Computed values

1. lithium nitrate (LiNO3) in #167: PBEsol calculated E_gap 3.03 eV
2. perovskite sodium magnesium fluoride in #62, under uniaxial strain of +4.5% in the [100] direction: PBE calculated E_gap 6.86 eV
3. Mn6AlGaC2 in Fm-3m, no spin: optB88-vdW calculated E_gap 0.00 eV
4. Mn5Si3 in P63/mcm, +1% uniaxial strain along [11-20]: LDA calculated E_gap 0.00 eV; vs expt.: unstrained Mn5Si3 (P63/mcm): band gap = 0 eV (metallic, no gap)
5. Ni3Al4 in #12, under uniaxial strain of -2% in the [010] direction: PBEsol calculated E_gap 0.00 eV
6. alpha-germanium selenide, under uniaxial strain of -0.75% in the [001] direction: GW (G0W0@PBE) calculated E_gap 1.15 eV; vs expt.: unstrained GeSe (Pnma): band gap = 1.2 eV (optical)
7. La2NiLiSb4 in #115: AM05 calculated E_gap 0.00 eV
8. TaNbSe5 in #10: HSE06@PBE calculated E_gap 0.69 eV
9. InGaAl2O6 in Cm, +1.5% biaxial strain in the (100) plane: PBE+D4 calculated E_gap 2.35 eV
10. Ti3Co3GeSi2 in #189, +1.6% biaxial strain parallel to (0001), zero out-of-plane strain: optB86b-vdW calculated E_gap 0.00 eV
11. PdWS4 in #74: PBE calculated E_gap 0.00 eV
12. Al4B3P7 in #8, (001) biaxial strain, ε = +0.5%: HSE06@PBE calculated E_gap 1.61 eV
13. Li5SbO5 in #12, under uniaxial strain of +3% in the [001] direction: GW (G0W0@PBE) calculated E_gap 5.26 eV
14. PtAg2H2 in #71: LDA (VWN) calculated E_gap 0.00 eV
15. YSc2InN4 in #119, under uniaxial strain of +1.6% in the [110] direction: WC calculated E_gap 0.66 eV
16. CsInCl2 in #63, +1.5% shear deformation between [100] and [001]: LAK calculated E_gap 2.03 eV
17. ordered Hf0.25Zr0.75O2 in #111: PBEsol calculated E_gap 4.12 eV
18. Mn2NiCo in C2/m, at 7.5 GPa: AM05 calculated E_gap 0.00 eV
19. ordered PbHf0.5Ti0.5O3 in #225, under uniaxial strain of +1.2% in the [110] direction: r²SCAN calculated E_gap 2.79 eV
20. YAlBN3 in #156: HSE06@PBE calculated E_gap 2.63 eV
21. SnSi3 in P-4m2, +3% biaxial strain in the (001) plane, other dimensions held: PBE0 calculated E_gap 1.71 eV
22. ScGaO3 in #194: AM05 calculated E_gap 2.82 eV
23. ordered In0.25Ga0.75Se0.5S0.5 in #156, (0001) biaxial strain, ε = -0.75%: TPSS calculated E_gap 1.25 eV
24. GeSb2Te4, sheet, +3% biaxial strain in its plane: PBEsol+SOC calculated E_gap 0.00 eV
25. ordered Sn0.25Si0.25Ge0.5 in #156, ordered P3m1 structure with 33% unlike-atom pairs: rSCAN calculated E_gap 0.00 eV
26. Fe2PBi in #187, external pressure of 7.5 GPa: PBEsol calculated E_gap 0.00 eV
27. Ba2AuGaF8 in #99: rev-vdW-DF2 calculated E_gap 0.00 eV
28. Mg2Zn4S3Se3 in #156: HSE06 calculated E_gap 2.83 eV
29. Pb2HfSnO6 in #25, under uniaxial strain of +1.6% in the [100] direction: PW91 calculated E_gap 2.38 eV
30. In2GeHfO7 in #8, (001) biaxial strain, ε = -1.5%: PBE calculated E_gap 2.26 eV
31. cesium hexafluorobromate (CsBrF6) in #148, under uniaxial strain of -2.25% in the [0001] direction: PBE0@PBE calculated E_gap 6.14 eV
32. IrCu5 in #166, external pressure of 3 GPa: WC calculated E_gap 0.00 eV